We ran MACE-MPA-0 (machine-learned potential) on ZnRuPd6 (P4/mmm) and found that its lowest optical phonon frequency at Γ (imaginary shown as negative) is 97.64 cm^-1.
When CuS (P6_3/mmc) is calculated with r2SCAN, the formation energy is -0.14 eV atom⁻¹. When CuS (hexagonal, P63/mmc) is measured, the formation enthalpy is -52.3 kJ/mol (298 K).
We ran MACE-MPA-0 (machine-learned potential) on Cs2MgGe (Cmcm) (lattice fixed to that of Cs2MgPb) and found that its VRH shear modulus G is 3.97 GPa, its E_Hill is 9.36 GPa, its ν_VRH is 0.178, its isotropic aggregate VP is 1.825 km/s, its aggregate shear-wave velocity VS is 1.142 km/s and its Debye temperature (elastic) is 102.0 K.
We ran LDA on PtZrSe3Te (Pm) (remark: doubtful: it includes the strain energy of another functional's geometry) and found that its formation energy is -0.75 eV atom⁻¹.
We ran SevenNet-l3i5 (machine-learned potential) on Zr2Ru3Ni (R-3m) (remark: without LO-TO splitting) and found that its highest Γ-point phonon frequency is 289 cm^-1.
We ran r2SCANh on Ca4MgCdP2As2 (Cm) (+0.5% equibiaxial strain in (001)) and found that its computed bandgap is 2.16 eV.
We ran PET-OMat-S (machine-learned potential) on Cs2FeF5 (P4/mmm) and found that its Debye temperature (elastic) is 201.8 K.
We ran rev-vdW-DF2 on AgNbS3 (P21/m) and found that its 589 nm reflectivity is 35.39 %, its refractive index at 589 nm is 3.123, its extinction coefficient k at 589 nm is 1.528, its refractive index at 193 nm is 1.584 and its extinction coefficient k at 193 nm is 1.715.
We ran HSE06+D3(BJ) on C4H6N4O4 (R-3) (at 4 gigapascals) and found that its mean atomic volume is 8.0 Å³ per atom. In the lab, C4H6N4O4 (R-3) at ambient pressure shows a volume of 9.41 Å³/atom (293 K, diffraction).
We ran MVS on Ta2MoPd9 (P4/mmm) (+3.6% equibiaxial strain in (001)) and found that its density of states within about 0.4 eV of the Fermi energy is 0.664 states/eV per atom, its spin polarization P close to the Fermi level is 38.80 % and its highest spin moment of any atom is 2.768 Bohr magnetons.
When La2Mo4O15 (P21/c) (+1% biaxial strain in the (001) plane) is calculated with r2SCAN, the unit-cell edge length a is 9.164 angstrom, the b lattice parameter is 12.94 angstrom, the cell length c is 13.97 angstrom, the density ρ is 4.776 g cm⁻³, the avg. NN distance rNN is 1.820 angstrom and the distance from molybdenum to the closest atom in its first coordination shell is 1.712 angstrom. Experiment gives La2Mo4O15 (P21/c) a = 9.036 Å (X-ray and neutron powder diffraction, on the paper's own axes).
When FeCoNi6 (Cmcm) (+1% biaxial strain in the (010) plane) is calculated with PBEsol, the density of states within about 0.4 eV of the Fermi energy is 1.105 states/eV per atom, the spin polarization P close to the Fermi level is -65.88 %, the highest spin moment of any atom is 2.835 Bohr magnetons, the E_strained − E_unstrained is 1.639 meV atom⁻¹ and the average in-plane normal stress (+ tensile, − compressive) is 2.539 GPa.